First-principles data

brookite (TiO2); GGA-PBEsol; length of lattice vector a 5.127 Å; length of lattice vector b 9.186 Å; lattice parameter c 5.450 Å; calculated density 4.133 g/cm^3; mean nearest-neighbour (NN) spacing 1.883 Å; shortest O–neighbor distance in the first coordination shell 1.865 Å [observed: a = 9.19 Å (oP24, on the paper's own axes), density 4.17 g/cm³ (brookite, theoretical density)]
wurtzite GaSb (P63mc), -0.5% biaxial strain in the (0001) plane; GGA-PBEsol; atomic volume 28.3 Å3/atom
WSSe, ultrathin sheet, biaxial strain ε∥ = +1%; GGA-PBE; strain energy 2.721 meV per atom; average in-plane stress (tensile positive) 1.530 N/m
PtWS4 (P2/m); MS2 (remark: doubtful: it includes the strain energy of another functional's geometry); formation energy -0.26 eV per atom
Ge2Si (Pmn21), -4.5% strain along [001], no Poisson relaxation; Tersoff (force field); strain energy 20.12 meV per atom; stress along the uniaxial loading direction (positive for tension) -6.713 GPa
CdCePd (P-62m); GGA-PBEsol; atomic volume 21.7 Å3/atom
Zn3S2Se (Imm2); Stillinger-Weber (force field); shear modulus (VRH average) 32.44 GPa; Young's modulus (Voigt–Reuss–Hill average) 85.97 GPa; isotropic Poisson ratio (VRH) 0.325; longitudinal sound velocity vl (polycrystalline) 5.295 km s⁻¹; transverse sound velocity vt of the polycrystalline aggregate 2.695 km s⁻¹; Debye temperature derived from elastic moduli 325.8 K
WReTe4 (P-6m2), at 3 GPa; DFT-LDA; density of states within about 0.2 eV of the Fermi energy 0.645 states/eV per atom
SnGeO4 (Cmmm), (001) plane strained biaxially by +3%; PBE+D3(BJ); minimum optical phonon frequency ω_min at the Γ point (imaginary modes negative) 123.7 1/cm
Ta3Al (Pm-3n); PET-OMAD-S (machine-learned potential); K0 168 GPa
Cd2SSe (Cm), Cm site ordering, fraction of unlike pairs = 56%; r²SCAN; calculated density 5.136 g/cm^3; mean nearest-neighbour (NN) spacing 2.576 Å; length of lattice vector a 15.70 Å; length of lattice vector b 4.255 Å; lattice parameter c 10.11 Å; conventional-cell β 105.3 degrees
paraelectric LiTaO3; HSE06@PBE; calculated band gap 5.17 eV [observed: LiTaO3 (R3c): band gap 4.6 eV]
Pb2Ge2Se3Te3 (Cm); DFT-LDA; atomic volume 26.3 Å3/atom
AlB7N8 (Fmm2); rev-vdW-DF2; calculated band gap 3.64 eV
Ag2GaAlO4 (Pc); SevenNet-0 (machine-learned potential); atomic volume 13.7 Å3/atom
GeO2 (Ima2); PET-OMAD-S+D3(BJ) (machine-learned potential); atomic volume 18.5 Å3/atom [observed: GeO2 (P42/mnm): volume 9.23 Å³/atom (diffraction)]